formula, symmetry, system, method, remark, result, experimental value
TiIrO4, "I-4m2, no. 119", +1% axial strain in the [110] direction, LDA, -, average DOS within approximately ±0.2 eV of the Fermi level 0.629 states/eV per atom, -
AgMgBO3, "P63/mmc, no. 194", -, MACE-MPA-0 (machine-learned potential), without LO-TO splitting, highest phonon wavenumber at q = 0 (without LO–TO splitting) 1143 cm⁻¹, -
CdZn4Se5, I-4m2, "+2.4% biaxial strain in the (001) plane, other dimensions held", LDA, -, hole eff. mass (directional harmonic avg.) 0.175 m_e; E(ε) − E(0) 11.39 meV atom⁻¹; average of the two in-plane principal stresses (tension taken as positive) 3.153 GPa, -
TaWTe4, "P-6m2, no. 187", -, optB88-vdW, -, average DOS within approximately ±0.2 eV of the Fermi level 0.510 states/eV per atom, -
zinc-blende SiGe, F-43m, -, HSE06, -, calculated bandgap 1.19 eV, "Si0.5Ge0.5 (alloy, amorphous): optical gap 1.45 eV (film, hydrogenated a-Si,Ge:H, about 50 at.% Ge, glow discharge, Tauc plot)"
B2 ScRh, Pm-3m, -, PBEsol, -, bulk modulus B0 154 GPa, -
ZrTiSnSe6, -, "freestanding sheet, -1.2% in-plane biaxial strain", PBEsol, -, E(ε) − E(0) 2.828 meV atom⁻¹; mean normal membrane stress (tension positive) -0.974 N/m, -
NaYSi2O6, "P4/mmm, no. 123", external pressure of 4 GPa, HSE06@PBE, -, calculated bandgap 6.26 eV, -
Ba2HfZrO6, "P4/mmm, no. 123", external pressure of 1.5 GPa, PBE0@PBE, -, calculated bandgap 5.91 eV, -
SnGe2SeTe2, "P3m1, no. 156", under biaxial strain of +0.75% in the (0001) plane, PET-OMAD-S (machine-learned potential), -, E(ε) − E(0) 0.566 meV atom⁻¹; average of the two in-plane principal stresses (tension taken as positive) 0.481 GPa, -
hexagonal CdSe, -, -, PET-OMat-S (machine-learned potential), -, atomic volume 29.9 Å³/atom, volume 28.05 Å³/atom (diffraction)
TaSiC2, "P63mc, no. 186", -, r2SCAN, doubtful: it includes the strain energy of another functional's geometry, formation energy -0.01 eV atom⁻¹, -
LaAgSTe, "P21/c, no. 14", "under biaxial strain of +1.6% in the (010) plane, other dimensions fixed", LDA, -, E(ε) − E(0) 5.650 meV atom⁻¹; average of the two in-plane principal stresses (tension taken as positive) 2.259 GPa, -
fluorite CaF2, -, strained +6.75% in shear between [001] and [110], revPBE, doubtful, hole eff. mass (directional harmonic avg.) 2.151 m_e, -
double perovskite Cs2AgInBr6, "Fm-3m, no. 225", -, PBE, -, formation energy -1.25 eV atom⁻¹, -
Hg11Ga4P4Cl16, C2/m, -1% uniaxial strain along [001], LDA, -, longest Ga–X distance (X = first-shell neighbor) 2.189 Å; mean strain normal to the load axis 0.519 %, -
Nb2Ru3Co3, P-4m2, -1% uniaxial strain along [100], PET-OMat-S (machine-learned potential), -, atomic volume 13.5 Å³/atom, -
HfSn3O8, "P-42m, no. 111", external pressure of 4 GPa, SCAN, -, atomic volume 10.9 Å³/atom, -
cubic Ca3AsI3, "Pm-3m, no. 221", -, GW (G0W0@PBE), -, calculated bandgap 2.45 eV, -
CsCl-type ZrRu, -, external pressure of 20 GPa, PET-OMAD-S (machine-learned potential), without LO-TO splitting, highest phonon wavenumber at q = 0 (without LO–TO splitting) 225 cm⁻¹, -
Ta3VSe10, Cm, +2% biaxial strain in the (001) plane, PBEsol, -, longest Se–X distance (X = first-shell neighbor) 2.597 Å; strain component in the direction normal to (001) -2.011 %, -
AgTa3O8, Pmmn, -, HSEsol, -, calculated lowest direct band-gap energy E_dir 2.850 eV, -
BaPbTi2O6, "Amm2, no. 38", -, PBEsol, -, atomic volume 12.6 Å³/atom, -
In2AlP2Sb, Imm2, -, PBE0@PBE, -, calculated bandgap 1.60 eV, -